* Sn₃Te₄ in R3̄m, no. 166: r2SCAN+rVV10 (remark: without scattering by electrons; metallic, and in good metals electrons carry most of the heat; the lattice part leaves out scattering by electrons, so may be too high) lattice thermal conductivity along the c axis at 300 K (BTE, r2SCAN) 0.50 W/m·K, highest directional κ_L at 300 K (r2SCAN+vdW) 2.2 W/m·K
* In₅As₃S₃ in Cm, no. 8, temperature: 300: DFT-r2SCAN lattice thermal conductivity along the c axis at 300 K (BTE, r2SCAN) 7.28 W/m·K
* ZnBe₃Te₄ in I4̄2m, no. 121, temperature: 300: DFT-r2SCAN lattice thermal conductivity along the c axis at 300 K (BTE, r2SCAN) 20.23 W/m·K
* ordered Mg₀.₇₅Zn₀.₂₅Te in I4̄2m, no. 121, temperature: 300: DFT-r2SCAN lattice thermal conductivity along the c axis at 300 K (BTE, r2SCAN) 11.94 W/m·K
* CdTe in R3m, no. 160, temperature: 300: DFT-r2SCAN lattice thermal conductivity along the c axis at 300 K (BTE, r2SCAN) 4.49 W/m·K; vs measured: CdTe (sphalerite, F-43m): thermal conductivity = 5.85 W/(m K) (300 K)
* CdSiP₂ chalcopyrite, temperature: 300, grain: 1: DFT-r2SCAN lattice thermal conductivity along the c axis at 300 K (BTE, r2SCAN) 12.22 W/m·K; vs measured: thermal conductivity = 13.6 W/(m K) (295 K)
* Cd4Te2SeS in I-4, temperature: 300: r2SCAN+rVV10 lattice thermal conductivity along the c axis at 300 K (BTE, r2SCAN) 3.70 W/m·K
* BiScS₃ in Pnma, no. 62, temperature: 300: r2SCAN+rVV10 lattice thermal conductivity along the c axis at 300 K (BTE, r2SCAN) 1.35 W/m·K
* ordered CdTe₀.₈S₀.₂ in I4̄, no. 82, temperature: 300: r2SCAN+rVV10 lattice thermal conductivity along the c axis at 300 K (BTE, r2SCAN) 3.15 W/m·K
* MgZn2S3 in Cc, temperature: 300: DFT-r2SCAN lattice thermal conductivity along the c axis at 300 K (BTE, r2SCAN) 15.16 W/m·K, κ_L(isotopically pure)/κ_L(natural) − 1 (r2SCAN, 300 K) 2.71 %
* MgZrO₃ in R3̄, no. 148, temperature: 300: DFT-r2SCAN lattice thermal conductivity along the c axis at 300 K (BTE, r2SCAN) 9.25 W/m·K
* MgHg₂Te₃ in Imm2, no. 44, temperature: 300: r2SCAN+rVV10 lattice thermal conductivity along the c axis at 300 K (BTE, r2SCAN) 0.65 W/m·K